LDA predicts that monoclinic Zn2PCl2 in #12 has an atomic volume of 19.5 Å^3/atom.
HSE06 gives rhombohedral FrRb2Ag3As2 in #166 an atomic volume of 32.1 Å^3/atom.
HSE06 predicts that β-Al2TiO5 has an atomic volume of 10.1 Å^3/atom.
r2SCAN+rVV10 predicts that Ti3S2Te4 in P3m1 (at 4 GPa) has an atomic volume of 22.6 Å^3/atom.
MS0 predicts that tetragonal Ca2AgZn in #123 has an atomic volume of 25.2 Å^3/atom.
HSE06 predicts that tetragonal Hf3Mn2Pd in #123 has an atomic volume of 16.5 Å^3/atom.
PBEsol predicts that orthorhombic Sc2Se3 in #62 has an atomic volume of 20.5 Å^3/atom.
r2SCAN gives La2S2Se in Immm an atomic volume of 33.4 Å^3/atom.
r2SCAN+D3(BJ) gives rhombohedral Zr3S2Se4 in #146 (+1% uniaxial strain along [0001]) an atomic volume of 24.9 Å^3/atom.
Stillinger-Weber (force field) predicts that HgZnTe2 in R3m has an atomic volume of 30.9 Å^3/atom.
HSE06 gives trigonal MoRuIrO6 in #156 (+1% biaxial strain in the (0001) plane) an atomic volume of 9.6 Å^3/atom.
r2SCAN gives L12 FePt3 in Pm-3m (+1.5% uniaxial strain along [110]) (remark: not the ground state) an atomic volume of 14.8 Å^3/atom. Experimentally, unstrained FePt3 (Pm-3m) has a volume of 14.42 Å³/atom (diffraction).
PET-OMat-S+D3(BJ) (machine-learned potential) predicts that CdGePAs in I212121 has an atomic volume of 23.7 Å^3/atom.
r2SCAN gives Al3GaSnAs2Se in Cm an atomic volume of 24.9 Å^3/atom.
r2SCAN-L predicts that orthorhombic V6MoRh in #65 has an atomic volume of 13.6 Å^3/atom.
PET-MAD-S 1.6+D3(BJ) (machine-learned potential) gives tetragonal ordered Sc0.5Al0.5N in #123 an atomic volume of 9.8 Å^3/atom.
PBEsol predicts that rhombohedral BeZn3Te4 in #160 has an atomic volume of 26.4 Å^3/atom.
r2SCAN gives tetragonal ordered Ga0.5Al0.5P in #115 (-0.8% biaxial strain in the (110) plane) an atomic volume of 20.2 Å^3/atom.
r2SCAN predicts that orthorhombic PtAl3 in #59 has an atomic volume of 15.5 Å^3/atom.
PET-OMat-S (machine-learned potential) gives orthorhombic CrNbHfN3 in #44 an atomic volume of 10.6 Å^3/atom.
r2SCAN predicts that tetragonal Li2MgTiSe4 in #82 has an atomic volume of 24.9 Å^3/atom.
LDA predicts that C54 RuAl2 has an atomic volume of 13.4 Å^3/atom.
GFN1-xTB (tight binding) predicts that trigonal ordered InP0.75As0.25 in #156 (+1.6% uniaxial strain along [0001]) has an atomic volume of 27.1 Å^3/atom.
LDA predicts that cubic WMoIrAl in #216 has an atomic volume of 14.5 Å^3/atom.